Al<sub>3</sub>NAs<sub>2</sub> (#119), external pressure of 8 GPa by AK13 -> theoretical E<sub>g</sub> 1.17 eV
HfTiGe<sub>2</sub>O<sub>8</sub> (#47) by r2SCAN meta-GGA -> theoretical E<sub>g</sub> 1.76 eV
PbGe<sub>2</sub>Br<sub>6</sub> (#12) by DD-RSH-CAM -> theoretical E<sub>g</sub> 3.54 eV
Rb<sub>2</sub>KInIBr<sub>3</sub> (#6) by HSE06 hybrid DFT -> theoretical E<sub>g</sub> 3.90 eV
Ni2CuSn (I4/mmm) by DFT-LDA -> theoretical E<sub>g</sub> 0.00 eV
HgMg3Se3Te (P3m1), +2.4% biaxial strain in the (11-20) plane by B3LYP+SOC -> theoretical E<sub>g</sub> 1.03 eV
MnCoPtNi (#47), +1.5% (001) biaxial strain, out-of-plane dimension fixed by DFT (PBEsol) -> theoretical E<sub>g</sub> 0.00 eV
stannite CZTSe, ε<sub>biax</sub> = -2% in the (110) plane by HISS -> theoretical E<sub>g</sub> 1.15 eV; vs experiment: unstrained Cu2ZnSnSe4 (I-4): band gap 1.0 eV
Ag<sub>2</sub>HgGeS<sub>3</sub>Te (#8), ε<sub>biax</sub> = +1.5% in the (001) plane by GW (G0W0@r2SCAN) (remark: doubtful) -> theoretical E<sub>g</sub> 0.68 eV
In<sub>2</sub>Ga<sub>3</sub>SbAs<sub>4</sub> (#160) by optB88-vdW -> theoretical E<sub>g</sub> 0.00 eV
Mg<sub>6</sub>ZnGa (#139) by HSE06 hybrid DFT -> theoretical E<sub>g</sub> 0.00 eV
Pt<sub>5</sub>ZnAl<sub>2</sub> (#65) by rSCAN -> theoretical E<sub>g</sub> 0.00 eV
Y<sub>3</sub>Au<sub>2</sub>Si (#123), keeping the Y<sub>3</sub>Au<sub>2</sub>Ga lattice by r2SCAN meta-GGA -> theoretical E<sub>g</sub> 0.00 eV
Sc<sub>2</sub>RuMg (#123), external pressure of 1.5 GPa by HSE06 hybrid DFT -> theoretical E<sub>g</sub> 0.00 eV
Mo<sub>3</sub>W<sub>5</sub> (#25), keeping the Nb<sub>3</sub>W<sub>5</sub> lattice by HSE06 hybrid DFT -> theoretical E<sub>g</sub> 0.00 eV
TaNi<sub>6</sub>Sn (#123) by LDA (VWN) -> theoretical E<sub>g</sub> 0.00 eV
Si<sub>3</sub>GeC<sub>4</sub> (#215) by GFN1-xTB (tight binding) -> theoretical E<sub>g</sub> 2.22 eV
emplectite (CuBiS<sub>2</sub>), external pressure of 3 GPa by HISS -> theoretical E<sub>g</sub> 1.55 eV; vs experiment: CuBiS2 (Pnma) at ambient pressure: band gap 1.65 eV (approximate value)
antiperovskite Y<sub>3</sub>TlC by HSE06 hybrid DFT -> theoretical E<sub>g</sub> 0.00 eV
Ta<sub>8</sub>AlGaGe<sub>2</sub> (#89), ε<sub>biax</sub> = -1.2% in the (001) plane by HSE06 hybrid DFT -> theoretical E<sub>g</sub> 0.00 eV
Y<sub>2</sub>Ag<sub>2</sub>Te (#187), keeping the Y<sub>2</sub>Cu<sub>2</sub>Te lattice by HSEsol -> theoretical E<sub>g</sub> 0.00 eV
silicon ditelluride (SiTe<sub>2</sub>) (#122), uniaxial strain ε = -0.8% along [001] by HSE06 hybrid DFT -> theoretical E<sub>g</sub> 1.75 eV
KNaZn<sub>3</sub>O<sub>4</sub> (#8) by HSE06 hybrid DFT -> theoretical E<sub>g</sub> 2.85 eV
SnGeO<sub>4</sub> (#47), uniaxially strained by +4.5% along [100], zero transverse strain by TASK -> theoretical E<sub>g</sub> 1.67 eV
Al<sub>3</sub>P<sub>2</sub>As (#156) by N12-SX -> theoretical E<sub>g</sub> 2.14 eV
iron(II) oxide (FeO) (#131), keeping the CuO lattice by HSE06 hybrid DFT (remark: doubtful) -> theoretical E<sub>g</sub> 0.54 eV
PtRhAl<sub>2</sub> (#119) by r2SCAN+rVV10 -> theoretical E<sub>g</sub> 0.00 eV
silicon phosphide (SiP) (#166) by PBEsol0 -> theoretical E<sub>g</sub> 1.57 eV; vs experiment: SiP (Cmc21): band gap 1.71 eV
K4H3F (I4/mmm), at 1.5 GPa by HISS -> theoretical E<sub>g</sub> 5.35 eV
Ba<sub>2</sub>Mg<sub>2</sub>SeS<sub>3</sub> (#25), uniaxial strain ε = +2% along [001] by TASK -> theoretical E<sub>g</sub> 3.58 eV
Cs<sub>2</sub>H<sub>2</sub>FCl<sub>3</sub> (#42), uniaxial strain ε = -1.2% along [100] by DFT (PBEsol) -> theoretical E<sub>g</sub> 4.97 eV
AgBi<sub>3</sub>O<sub>6</sub> (#10), keeping the CuBi<sub>3</sub>O<sub>6</sub> lattice by DSH -> theoretical E<sub>g</sub> 2.13 eV